Q: What does r2SCAN+D3(BJ)-ATM give for the point defect Cu(La)^0 (12-fold site) in La3PdCu3 in Imm2 (cell size N_atoms = 35)?
A: The density of electronic states g(E) within roughly 0.4 eV on either side of the Fermi level is 0.748 states/eV per atom.

Q: What does PET-MAD-S 1.6 (machine-learned potential) give for the (100) surface of BaMgAuGa2 in Imm2 (11.1 Å film)?
A: The γ_surf is 0.9 J/m^2.

Q: What does r2SCAN give for the (11-20) surface of LaNbSi3 in P63/mmc (9.3 Å film)?
A: The WF is 4.3 eV.

Q: What does SOGGA11 give for Pt6CuNi3Al6 in I4mm (remark: doubtful: it includes the strain energy of another functional's geometry)?
A: The energy of mixing ΔE_mix (reference states: Pt3Cu2Al3 and Pt3Ni2Al3, both in space group P4mm) is -14.50 meV per atom.

Task: estimate the r2SCAN result for Zr3N4 in R-3m.
Answer: E_form -1.8 eV per atom

Task: estimate the r2SCAN-L result for the point defect Sb(Ta) in Ba3LaTa2O9 in P-3m1 (1/6 substitution) (remark: doubtful: it includes the strain energy of another functional's geometry).
Answer: ΔE_sub 2.9 eV

Task: estimate the HSE06 result for V substituting for Mo (11-fold site) in Mo3Al8 in C2/m (1 in 9).
Answer: ΔE_sub 0.7 eV

Task: estimate the HSE06 result for W4MoC5 in P-6m2.
Answer: E_form -0.2 eV per atom

Q: What does HSE06 give for FePt3Ga(001) in C2/c (4.4 Å thick)?
A: The density of electronic states g(E) within roughly 0.2 eV on either side of the Fermi level is 0.274 states/eV per atom, the spin polarization near the Fermi level is -7.30 % and the maximum local spin moment is 3.751 μB.

Q: What does r2SCAN+rVV10 give for Re substituting for Ni in L10 NiFe in P4/mmm (1 in 16) (remark: doubtful)?
A: The ΔE_sub is 1.5 eV.

Q: What does PBEsol give for stannite-type CuMn2InSe4 in I-42m?
A: The computed largest gap near EF is 0.798 eV and the computed electronic gap between occupied and empty levels is 0.798 eV.

Task: estimate the r2SCAN result for Ni substituting for Zn (next to 4 Au and 4 Rh) in Rh3AuZn4 in Pmmm (1 in 16).
Answer: unit-cell parameter a 3.099 Å, cell length b 4.196 Å, c 8.422 Å, average distance from the impurity site to the 8 nearest atoms 2.581 Å and relative variation of the volume per atom -0.591 %

Q: What does PET-OMat-S (machine-learned potential) give for Mn2Co3Ge(10-10) in P-3m1 (10.4 Å thick)?
A: The γ_surf is 2.4 J/m^2.

Q: What does r2SCAN give for Ag4In(0001) in R-3m (11.7 Å thick)?
A: The γ_surf is 1.0 J/m^2.

Task: estimate the evGW0@PBEsol result for BaIn2O4 in P2_1/m.
Answer: computed energy gap 3.7 eV
When BaIn2O4 (monoclinic, P21/c) is measured, the band gap is 2.8 eV (powder, diffuse reflectance).

Q: What does PBEsol+DMFT give for the (10-10) surface of Ti2Cu3Si in P63/mmc (8.4 Å film)?
A: The maximum long-time d-shell magnetic moment in the paramagnetic phase is 0.812 μB, the max. d-shell μ_inst is 1.806 μB and the m*/m_band is 1.526.

Task: estimate the rVV10 result for a two-dimensional (2D) nanosheet of Ga2Se3 in C2/m (number of layers: 2).
Answer: effective mass of electrons 0.15 m₀

Task: estimate the PBEsol result for Ti5Ni6Al(001) in Immm (17.9 Å thick).
Answer: WF 4.1 eV

Q: What does r2SCAN give for ScZr4Ru5(110) in P4/mmm (9.1 Å thick)?
A: The density of electronic states g(E) within roughly 0.2 eV on either side of the Fermi level is 0.833 states/eV per atom.

Task: estimate the BEEF-vdW result for the point defect Va(Ge)^0 (next to 2 Si and 2 Sn) in SnSiGe2 in Pm (cell size N_atoms = 32).
Answer: computed electronic gap between occupied and empty levels 0.000 eV

Task: estimate the r2SCAN result for RbNaTeBr6(11-20) in P312 (11.0 Å thick).
Answer: VBM depth below vacuum 6.2 eV

Q: What does r2SCAN give for the (010) surface of Ti2NbMo3 in Amm2 (8.7 Å film)?
A: The γ_surf is 2.5 J/m^2.

Task: estimate the HSE06 result for Zr4Ru7Ge6 in Im-3m.
Answer: density of electronic states g(E) within roughly 0.4 eV on either side of the Fermi level 0.218 states/eV per atom

Task: estimate the LAK result for the point defect Ru(Al)^0 in Hf6RuAl2 in P-62m (27-atom cell, chemical potentials of the pure elements) (remark: doubtful: it includes the strain energy of another functional's geometry).
Answer: defect formation energy 0.7 eV

Q: What does r2SCAN+SOC give for W substituting for Ti in Zr2TiC3 in I4/mmm (1 in 5)?
A: The density of electronic states g(E) within roughly 0.4 eV on either side of the Fermi level is 0.191 states/eV per atom.

Task: estimate the r2SCAN result for Y2SiSe(10-10) in R-3m (4.7 Å thick).
Answer: WF 3.5 eV

Task: estimate the LDA result for a two-dimensional (2D) nanosheet of GeSbTe3.
Answer: density of electronic states g(E) within roughly 0.4 eV on either side of the Fermi level 0.493 states/eV per atom

Q: What does PBEsol+DMFT give for Ru2Co2CuAl5 in P4/mmm?
A: The maximum long-time d-shell magnetic moment in the paramagnetic phase is 0.146 μB, the max. d-shell μ_inst is 1.346 μB and the m*/m_band is 1.205.

Task: estimate the HSE06 result for In2CrAlO6 in R3.
Answer: computed electronic gap between occupied and empty levels 3.505 eV and maximum local spin moment 2.604 μB

Task: estimate the r2SCAN result for the point defect Zn(Sn) in cubic BaSnO3 in Pm-3m (1/8 substitution).
Answer: unit-cell parameter a 4.133 Å, average distance from the impurity site to the 6 nearest atoms 2.103 Å and relative variation of the volume per atom 0.149 %

Q: What does MS-B86bl give for the point defect Ta(Ti)^0 (site 2 of 2) in Ti2Nb3Ta2C7 in Cm (42-atom cell, chemical potentials of the pure elements) (remark: doubtful: it includes the strain energy of another functional's geometry)?
A: The defect formation energy is 0.7 eV.

Task: estimate the LDA result for CaMgCu2P2(11-20) in P-3m1 (7.9 Å thick) (remark: doubtful: it includes the strain energy of another functional's geometry).
Answer: γ_surf 1.1 J/m^2